First-principles data

At the DFT-LDA level, InS (indium(II) sulfide) (space group P6_3/mmc) (started as NiAs type) (remark: doubtful: it includes the strain energy of another functional's geometry) shows a total energy with respect to the P63/mmc structure of 109.0 meV/atom.
At the DFT (PBE) level, MgGeN2 (space group R3m) (-2% biaxial strain in the (0001) plane) shows an E_strain of 10.16 meV/atom and an average in-plane normal stress (+ tensile, − compressive) of -6.770 GPa.
According to HSE06@PBE, B1 silver(I) chloride (-3% biaxial strain in the (110) plane) has a computed electronic band gap of 2.2 eV. Experimentally, unstrained AgCl (Fm-3m) has a band gap of 3.3 eV (approximate).
According to r2SCAN meta-GGA, AuCu2Ni6Sn3 (space group Immm) (-1% biaxial strain in the (100) plane) has an electronic density of states near the Fermi level (within about 0.4 eV) of 0.509 states/eV per atom.
According to LAK, InN3Sc2 (space group C2/m) has a V/N of 12 Å³ per atom.
According to GFN1-xTB (tight binding), Mo3ReS8 (space group Imm2) (+0.5% biaxial strain in the (010) plane) (remark: doubtful: it relaxed to a cell whose proportions differ from the given one's by over 8%) has an electronic density of states near the Fermi level (within about 0.4 eV) of 0.229 states/eV per atom, an E_strain of 0.475 meV/atom and an average in-plane normal stress (+ tensile, − compressive) of 0.878 GPa.
At the r2SCAN meta-GGA level, zinc-blende mercuric telluride shows a G_H of 13.68 GPa, an aggregate Young's modulus Y (VRH) of 36.85 GPa, a C11 of 50.18 GPa, a C12 of 34.96 GPa, a C44 of 20.26 GPa and a ν_VRH of 0.347. In experiments on HgTe (F-43m), the shear modulus is 14.7 GPa, the Young's modulus is 39.4 GPa (290 K, Hill average from single-crystal stiffnesses), the C11 is 54.8 GPa (zincblende, 290 K), the C12 is 36.76 GPa (single crystal, 290 K, ultrasonic), the C44 is 22.6 GPa and the Poisson's ratio is 0.35 (290 K, Hill average from single-crystal stiffnesses).
According to DFT (PBE), Al2In3N6Sc (space group P31m) (remark: without LO-TO splitting) has an ω_max(Γ) of 664 cm⁻¹.
According to PET-OMAD-S (machine-learned potential), Ga3InSb4 (space group R3m) has a V/N of 30 Å³ per atom.
At the r2SCAN meta-GGA level, Ge2HfO6Ti (space group Fm-3m) shows a V/N of 12 Å³ per atom.
At the DFT (PBEsol) level, Be2C (diberyllium carbide) (space group Fm-3m) (+3% uniaxial strain along [110]) (remark: without LO-TO splitting) shows an ω_max(Γ) of 714 cm⁻¹.
According to MACE-MPA-0 (machine-learned potential), Pb2TiRuO6 (space group Pmm2) (+1.6% biaxial strain in the (001) plane) has a V/N of 13 Å³ per atom.
According to r2SCAN meta-GGA, PtRh (space group R-3m) (-1.6% biaxial strain in the (0001) plane) has a V/N of 14 Å³ per atom.
At the DFT (PBE) level, W3Mo (space group P2/m) shows an electronic density of states near the Fermi level (within about 0.2 eV) of 0.475 states/eV per atom and a ⟨v_F⟩ of 7.343 10⁵ m/s.
At the DFT-LDA level, O3S3W2 (space group Cmm2) (remark: doubtful) shows an electronic density of states near the Fermi level (within about 0.2 eV) of 0.046 states/eV per atom.
At the PET-OMAD-S (machine-learned potential) level, GeSi2 (space group Imm2) shows a V/N of 21 Å³ per atom.